Computed values

| compound | space group | method | result | experimental value |
|---|---|---|---|---|
| Li2TiF6 | P42/mnm | DFT (r2SCAN) | bandgap pressure coefficient α$_{P}$ 2.8 meV/GPa; theoretical change in band gap per unit volumetric strain -0.16 eV; theoretical a$_{V}$ (lowest direct gap) -0.16 eV; bulk modulus under hydrostatic loading 57.1 GPa | - |
| Sb4Se3S3 | Pmc21 | r2SCAN+rVV10 | bandgap pressure coefficient α$_{P}$ -33.2 meV/GPa; theoretical change in band gap per unit volumetric strain 0.90 eV; theoretical a$_{V}$ (lowest direct gap) 0.14 eV; bulk modulus under hydrostatic loading 27.2 GPa | - |
| Ge$_{3}$SeS$_{2}$ | No. 11 | r2SCAN+rVV10 | bandgap pressure coefficient α$_{P}$ -62.9 meV/GPa; theoretical change in band gap per unit volumetric strain 1.72 eV; theoretical a$_{V}$ (lowest direct gap) 2.84 eV; bulk modulus under hydrostatic loading 27.3 GPa | - |
| Y$_{5}$V$_{2}$O$_{12}$ | No. 12 | r2SCAN+U | bandgap pressure coefficient α$_{P}$ 9.4 meV/GPa; theoretical change in band gap per unit volumetric strain -1.60 eV; theoretical a$_{V}$ (lowest direct gap) -2.41 eV; d ln M/d ln V 0.59; bulk modulus under hydrostatic loading 170 GPa | - |
| NaOCN | No. 160 | DFT (r2SCAN) | bandgap pressure coefficient α$_{P}$ 48.5 meV/GPa; theoretical change in band gap per unit volumetric strain -1.32 eV; theoretical a$_{V}$ (lowest direct gap) -1.44 eV; bulk modulus under hydrostatic loading 27.1 GPa | - |
| melilite-type La$_{2}$Be$_{2}$GeO$_{7}$ | - | DFT (r2SCAN) | bandgap pressure coefficient α$_{P}$ 17.7 meV/GPa; theoretical change in band gap per unit volumetric strain -2.69 eV; theoretical a$_{V}$ (lowest direct gap) -2.69 eV; bulk modulus under hydrostatic loading 151 GPa | - |
| BaGeMoO6 | P312 | DFT (r2SCAN) | bandgap pressure coefficient α$_{P}$ -3.9 meV/GPa; theoretical change in band gap per unit volumetric strain 0.36 eV; theoretical a$_{V}$ (lowest direct gap) 0.36 eV; bulk modulus under hydrostatic loading 92.7 GPa | - |
| Rb$_{3}$CuSe$_{2}$ | No. 167 | r2SCAN+rVV10 | bandgap pressure coefficient α$_{P}$ 123 meV/GPa; theoretical change in band gap per unit volumetric strain -2.28 eV; theoretical a$_{V}$ (lowest direct gap) -2.28 eV; bulk modulus under hydrostatic loading 18.5 GPa | - |
| SrCa6O(PO4)4 | R-3m | DFT (r2SCAN) | bandgap pressure coefficient α$_{P}$ 43.9 meV/GPa; theoretical change in band gap per unit volumetric strain -4.36 eV; theoretical a$_{V}$ (lowest direct gap) -4.33 eV; bulk modulus under hydrostatic loading 99.5 GPa | - |
| Zn$_{2}$SiO$_{5}$ | No. 44 | DFT (r2SCAN) | bandgap pressure coefficient α$_{P}$ 62.5 meV/GPa; theoretical change in band gap per unit volumetric strain -6.07 eV; theoretical a$_{V}$ (lowest direct gap) -6.13 eV; bulk modulus under hydrostatic loading 97.1 GPa | - |
| SrSiO3 | Pna21 | DFT (r2SCAN) | bandgap pressure coefficient α$_{P}$ 72.5 meV/GPa; theoretical change in band gap per unit volumetric strain -4.49 eV; theoretical a$_{V}$ (lowest direct gap) -4.49 eV; bulk modulus under hydrostatic loading 61.9 GPa | SrSiO3 (Pm-3m): bulk modulus = 211 GPa (diamond-anvil cell P-V data) |
| Cu3Ga2(SeO3)6 | P21/c | DFT (r2SCAN) | bandgap pressure coefficient α$_{P}$ 18.0 meV/GPa; theoretical change in band gap per unit volumetric strain -1.04 eV; theoretical a$_{V}$ (lowest direct gap) -1.04 eV; d ln M/d ln V 0.00; bulk modulus under hydrostatic loading 58.0 GPa | - |
| RbSb(SO$_{4}$)F$_{2}$ | No. 33 | DFT (r2SCAN) | bandgap pressure coefficient α$_{P}$ -17.1 meV/GPa; theoretical change in band gap per unit volumetric strain 0.41 eV; bulk modulus under hydrostatic loading 23.8 GPa | - |
| SnNb2O6 | C2/c | DFT (r2SCAN) | bandgap pressure coefficient α$_{P}$ -26.1 meV/GPa; theoretical change in band gap per unit volumetric strain 2.79 eV; theoretical a$_{V}$ (lowest direct gap) 3.08 eV; bulk modulus under hydrostatic loading 107 GPa | - |
| BaZnSiO4 | P63 | DFT (r2SCAN) | bandgap pressure coefficient α$_{P}$ 42.0 meV/GPa; theoretical change in band gap per unit volumetric strain -3.48 eV; theoretical a$_{V}$ (lowest direct gap) -3.53 eV; bulk modulus under hydrostatic loading 82.8 GPa | - |
| C$_{6}$H$_{8}$MnN$_{10}$O$_{2}$ | No. 41 | r2SCAN+rVV10 | bandgap pressure coefficient α$_{P}$ -187 meV/GPa; theoretical change in band gap per unit volumetric strain 5.77 eV; theoretical a$_{V}$ (lowest direct gap) 5.70 eV; d ln M/d ln V 0.02; bulk modulus under hydrostatic loading 30.9 GPa | - |
| PdRuF$_{6}$ | No. 163 | DFT (r2SCAN) | bandgap pressure coefficient α$_{P}$ 6.7 meV/GPa; theoretical change in band gap per unit volumetric strain -0.32 eV; theoretical a$_{V}$ (lowest direct gap) -0.19 eV; d ln M/d ln V 0.15; bulk modulus under hydrostatic loading 47.3 GPa | - |
| K3CeBi3Se8 | R-3m, no. 166 | r2SCAN+rVV10 | bandgap pressure coefficient α$_{P}$ -13.9 meV/GPa; theoretical change in band gap per unit volumetric strain 0.44 eV; theoretical a$_{V}$ (lowest direct gap) 0.43 eV; bulk modulus under hydrostatic loading 31.5 GPa | - |
| SnNS | No. 14 | r2SCAN+rVV10 | bandgap pressure coefficient α$_{P}$ -57.0 meV/GPa; theoretical change in band gap per unit volumetric strain 0.69 eV; theoretical a$_{V}$ (lowest direct gap) 0.48 eV; bulk modulus under hydrostatic loading 12.2 GPa | - |
| BaAl(BO$_{3}$)F$_{2}$ | No. 190 | DFT (r2SCAN) | bandgap pressure coefficient α$_{P}$ 111 meV/GPa; theoretical change in band gap per unit volumetric strain -8.26 eV; theoretical a$_{V}$ (lowest direct gap) -7.39 eV; bulk modulus under hydrostatic loading 74.5 GPa | - |
| LiV(PO$_{4}$)F | No. 2 | r2SCAN+U | bandgap pressure coefficient α$_{P}$ -7.1 meV/GPa; theoretical change in band gap per unit volumetric strain 0.61 eV; d ln M/d ln V 0.07; bulk modulus under hydrostatic loading 85.6 GPa | - |
| CsMgCl3 | P63/mmc | r2SCAN+rVV10 | bandgap pressure coefficient α$_{P}$ 194 meV/GPa; theoretical change in band gap per unit volumetric strain -3.89 eV; theoretical a$_{V}$ (lowest direct gap) -3.89 eV; bulk modulus under hydrostatic loading 20.0 GPa | - |
| KAu(NO$_{3}$)$_{4}$ | No. 14 | DFT (r2SCAN) | bandgap pressure coefficient α$_{P}$ 10.3 meV/GPa; theoretical change in band gap per unit volumetric strain -0.11 eV; theoretical a$_{V}$ (lowest direct gap) -0.18 eV; bulk modulus under hydrostatic loading 11.0 GPa | - |
| Ba$_{3}$GeI$_{2}$ | No. 70 | r2SCAN+rVV10 | bandgap pressure coefficient α$_{P}$ -84.3 meV/GPa; theoretical change in band gap per unit volumetric strain 1.87 eV; theoretical a$_{V}$ (lowest direct gap) 1.76 eV; bulk modulus under hydrostatic loading 22.2 GPa | - |
| TeO2 | Fdd2 | DFT (r2SCAN) | bandgap pressure coefficient α$_{P}$ -22.9 meV/GPa; theoretical change in band gap per unit volumetric strain 0.76 eV; theoretical a$_{V}$ (lowest direct gap) -0.75 eV; bulk modulus under hydrostatic loading 33.3 GPa | TeO2 (tetragonal, P41212): bulk modulus = 43.22 GPa (298 K, isothermal, Hill average from single-crystal constants, ultrasonic pulse) |
| LaTaN3 | Cm | DFT (r2SCAN) | bandgap pressure coefficient α$_{P}$ -76.3 meV/GPa; theoretical change in band gap per unit volumetric strain 8.22 eV; theoretical a$_{V}$ (lowest direct gap) 6.95 eV; bulk modulus under hydrostatic loading 108 GPa | - |
| K$_{2}$Ti$_{4}$O$_{9}$ | No. 12 | DFT (r2SCAN) | bandgap pressure coefficient α$_{P}$ 10.1 meV/GPa; theoretical change in band gap per unit volumetric strain -0.70 eV; theoretical a$_{V}$ (lowest direct gap) -0.88 eV; bulk modulus under hydrostatic loading 68.6 GPa | - |
| AlOF | No. 62 | DFT (r2SCAN) | bandgap pressure coefficient α$_{P}$ 66.3 meV/GPa; theoretical change in band gap per unit volumetric strain -6.84 eV; theoretical a$_{V}$ (lowest direct gap) -7.02 eV; bulk modulus under hydrostatic loading 103 GPa | - |
| InSbS | No. 8 | r2SCAN+rVV10 | bandgap pressure coefficient α$_{P}$ -22.7 meV/GPa; theoretical change in band gap per unit volumetric strain 0.72 eV; theoretical a$_{V}$ (lowest direct gap) 0.10 eV; bulk modulus under hydrostatic loading 31.9 GPa | - |
| K$_{2}$(H$_{6}$TeO$_{6}$)(SeO$_{4}$) | No. 15 | DFT (r2SCAN) | bandgap pressure coefficient α$_{P}$ 61.3 meV/GPa; theoretical change in band gap per unit volumetric strain -1.59 eV; theoretical a$_{V}$ (lowest direct gap) -2.38 eV; bulk modulus under hydrostatic loading 25.9 GPa | - |
| ZnVF$_{6}$ | No. 2 | r2SCAN+U | bandgap pressure coefficient α$_{P}$ -41.5 meV/GPa; theoretical change in band gap per unit volumetric strain 0.95 eV; theoretical a$_{V}$ (lowest direct gap) 0.11 eV; d ln M/d ln V 0.00; bulk modulus under hydrostatic loading 22.9 GPa | - |
| Sr$_{3}$BiMn$_{2}$Ti$_{2}$O$_{12}$ | No. 12 | r2SCAN+U | bandgap pressure coefficient α$_{P}$ 1.6 meV/GPa; theoretical change in band gap per unit volumetric strain -0.30 eV; theoretical a$_{V}$ (lowest direct gap) -0.52 eV; d ln M/d ln V 0.41; bulk modulus under hydrostatic loading 182 GPa | - |